First-principles data

HSE06+D3(BJ) predicts that the (11-20) surface of AgBiAsI [R3m] (12.5 Å film) (remark: doubtful: the cells may differ in a second way, such as a distortion that only some of them made, so their differences needn't come from the stated change) has a calculated lowest direct bandgap of 1.461 eV.
LAK predicts that a (110) slab of zincblende Si0.5Ge0.5 (hydrogen-terminated film, 17.7 Å thick) has a calculated lowest direct bandgap of 1.439 eV.
HSE06 predicts that a (001) slab of α-cristobalite-like CO2 (7.0 Å thin film) has a calculated lowest direct bandgap of 7.652 eV.
HSE06 predicts that Mg2ZnO3 [#164] has a calculated lowest direct bandgap of 5.060 eV.
As measured, bulk AgInSe2 (chalcopyrite, I-42d) has a band gap of 1.24 eV. r2SCAN gives a (100) slab of AgInSe2 [#129] (7.9 Å thin film) a calculated lowest direct bandgap of 0.374 eV.
In the lab, Cd0.25Zn0.75O (alloy, P63mc) shows a band gap of 2.46 eV (film, near-band-edge luminescence). HSE06@PBE predicts that a (11-20) slab of ordered Cd0.25Zn0.75O [#156] (4.9 Å thin film) has a calculated lowest direct bandgap of 2.883 eV.
PBE0@PBE predicts that a (100) slab of InGaAlN3 [#4] (9.8 Å thin film) has a calculated lowest direct bandgap of 3.203 eV.
LDA gives a (0001) slab of Ag3AuS2 [#155] (5.5 Å thin film) a calculated lowest direct bandgap of 0.539 eV.
HSE06@PBE predicts that a slab model of the (110) surface of Cs2PtBr6 (thickness ≈ 8 Å, indices referred to the ordered cell, I substituted for the outermost Br) has a calculated lowest direct bandgap of 1.876 eV.
HSE06@PBE predicts that a (110) slab of ordered Cs0.5Rb0.5Cl [#123] (6.7 Å thin film) has a calculated lowest direct bandgap of 5.773 eV.
Experiment gives bulk TiO2 (brookite, Pbca) a band gap of 3.2 eV. HSE06 gives a (010) slab of brookite (TiO2) (13.8 Å thin film) a calculated lowest direct bandgap of 3.862 eV.
HSE06@PBE gives a (001) slab of AgAsO2 [#5] (12.6 Å thin film) a calculated lowest direct bandgap of 3.743 eV.
PBEsol predicts that Ga2AlSbAs2 [#44] has a calculated lowest direct bandgap of 0.422 eV.
HSE06@PBE gives an atomically thin sheet of BiBr3 [#12] (2-layer-thick film) a calculated lowest direct bandgap of 3.673 eV.
r2SCANh gives a (11-20) slab of Mg2Zn2S3Se [#156] (7.9 Å thin film) a calculated lowest direct bandgap of 3.766 eV.
Experimentally, bulk ZrO2 (monoclinic, P21/c) has a smallest direct gap of 5.3 eV (electron energy loss spectroscopy). PBE gives a (010) slab of monoclinic ZrO2 [#14] (5.2 Å thin film) a calculated lowest direct bandgap of 2.153 eV.
rev-vdW-DF2 gives SnGeBi4Te8 [#12] a calculated lowest direct bandgap of 0.395 eV.
In the lab, bulk ZrTiO4 (alloy, Pbcn) shows a band gap of 3.65 eV (diffuse reflectance at room temperature). revTPSS gives the (001) surface of ZrTiO4 [P21] (10.3 Å film) a calculated lowest direct bandgap of 2.770 eV.
HSE06@PBE predicts that a (100) slab of InCl [#63] (8.6 Å thin film) has a calculated lowest direct bandgap of 2.363 eV.
PBE+D3(BJ) gives an atomically thin sheet of ordered InTe0.5Se0.5 [#160] (3-layer-thick film) a calculated lowest direct bandgap of 0.590 eV.
HSE06@PBE gives a (11-20) slab of KO3Br [#160] (12.1 Å thin film) a calculated lowest direct bandgap of 5.653 eV.
In the lab, bulk BiTeI (P-3m1) shows a band gap of 0.38 eV. HSE06@PBE gives an atomically thin sheet of BiTeI [#156] (3-layer-thick film) a calculated lowest direct bandgap of 1.542 eV.
In experiments on bulk As2Se3 (phase not stated), the smallest direct gap is 2.2 eV (single crystal, optical absorption and photoconduction). PBE+D3(BJ) predicts that an atomically thin sheet of monoclinic As2Se3 [#14] (2-layer-thick film) has a calculated lowest direct bandgap of 1.340 eV.
Experiment gives GaS (3-layer polytype, R-3m) a band gap of 2.55 eV (film, room-temperature photoluminescence). PBE0+D3(BJ)-ATM predicts that an atomically thin sheet of GaS [#166] (2-layer-thick film) has a calculated lowest direct bandgap of 3.750 eV.